SiSn [P63mc]
functional: r2SCAN
heat of formation: 0.16 eV per atom

GaInCu$_2$O$_4$ [#44]
functional: PBEsol
electron effective mass: 0.46 m_0

GaIn$_3$Se$_4$ [#156], uniaxial strain ε = +2.4% along [1-100]
functional: PBE+D3(BJ)
cell volume per atom: 28.5 A^3/atom

Pt3PdSi4 [Pm]
functional: PET-OMat-S (machine-learned potential)
Hill shear modulus: 40.40 GPa
aggregate Young's modulus Y (VRH): 112.2 GPa
Poisson's ratio (Voigt–Reuss–Hill average): 0.388
longitudinal sound speed in the polycrystalline material: 4.497 km s⁻¹
speed of sound (shear waves, polycrystal): 1.922 km s⁻¹
elastic-constant Debye temperature T$_D$: 260.7 K

AuCuSn2 [Imm2], +3% biaxial strain in the (100) plane
functional: PBE
longest Au bond length in the first coordination shell: 2.944 Å
ε$_⊥$ (normal to the (100) plane): -3.381 %

Sn$_4$As [#139]
functional: LAK
near-Fermi-level density of states (DOS, window half-width ≈ 0.2 eV): 0.498 states/eV per atom

HgCd$_3$Se$_2$Te$_2$ [#156]
functional: PBE
density: 6.003 g/cm^3
nearest-neighbor distance averaged over all atoms: 2.744 Å
lattice parameter a: 4.530 Å
c: 14.80 Å
mean bond length between the Hg site and its 4 nearest neighbours: 2.838 Å

Sn2PbSi [P-4m2]
functional: PW91
compression modulus: 39 GPa

Ta$_2$W [#164]
functional: EAM (force field)
cell volume per atom: 17.2 A^3/atom

Ga$_3$PAsSb [#44]
functional: r2SCAN
compression modulus: 68 GPa

ilmenite potassium metaantimonate
functional: PBEsol
Hill shear modulus: 34.16 GPa
aggregate Young's modulus Y (VRH): 88.46 GPa
C11: 171.6 GPa
C12: 81.45 GPa
C13: 27.92 GPa

As$_4$SeO [#7], pressurized to 1 GPa
functional: r²SCAN+D3(BJ)
near-Fermi-level density of states (DOS, window half-width ≈ 0.4 eV): 0.306 states/eV per atom

K2ClBr [R-3m], +0.5% biaxial strain in the (0001) plane
functional: PBEsol
electron effective mass: 0.40 m_0

tellurium (Te) [#221], [110], [001] shear strain component = +3%
functional: PBE
elastic strain energy: 0.648 meV atom⁻¹
shear stress component: 0.176 GPa

ReSSe [#2], -1% isotropic strain within the (001) plane
functional: LDA
remark: doubtful
electron effective mass: 1.24 m_0

SnCu$_3$ [#187]
functional: LDA
density: 8.830 g/cm^3
nearest-neighbor distance averaged over all atoms: 2.497 Å
lattice parameter a: 2.969 Å
c: 7.622 Å
mean bond length between the Cu site and its 12 nearest neighbours: 2.744 Å
experimental value: SnCu3 (phase not stated): density = 8.9 g/cm³ (298 K)

SnZnFe$_4$W$_2$ [#166], AFM stacking of FM (10-10) layers
functional: PBE
cell volume per atom: 13.4 A^3/atom

CuAgEu$_2$As$_2$ [#187], fixed Eu$_2$AgCuP$_2$ cell
functional: PBE
computed band gap: 0.00 eV

Pb$_2$KBr$_5$ [#140]
functional: r2SCAN
direction-averaged hole mass m$_h$ (harmonic mean): 1.403 m_0

Mo$_5$W$_3$ [#35], uniaxial strain ε = +1.2% along [100]
functional: LDA
near-Fermi-level density of states (DOS, window half-width ≈ 0.2 eV): 0.617 states/eV per atom

Zn$_3$CdS$_2$Se$_2$ [#35], +0.8% isotropic strain within the (100) plane
functional: PBEsol+D3
cell volume per atom: 22.1 A^3/atom

PZT 50/50 (Pb$_2$ZrTiO$_6$) [#123]
functional: MACE-MPA-0 (machine-learned potential)
C44: 70.61 GPa
Poisson's ratio (Voigt–Reuss–Hill average): 0.295
longitudinal sound speed in the polycrystalline material: 5.872 km s⁻¹
speed of sound (shear waves, polycrystal): 3.167 km s⁻¹
elastic-constant Debye temperature T$_D$: 439.9 K

GaI$_3$O$_9$ [#173], +1.2% isotropic strain within the (0001) plane
functional: CHGNet 0.3.0 (machine-learned potential)
cell volume per atom: 15.1 A^3/atom
experimental value: unstrained GaI3O9 (P63): volume = 14.56 Å³/atom (290 K, diffraction)

TiZr$_3$Hf$_2$N$_6$ [#156], -1.2% isotropic strain within the (0001) plane
functional: PBEsol
near-Fermi-level density of states (DOS, window half-width ≈ 0.4 eV): 0.329 states/eV per atom
elastic strain energy: 4.925 meV atom⁻¹
mean in-plane stress (negative in compression): -5.850 GPa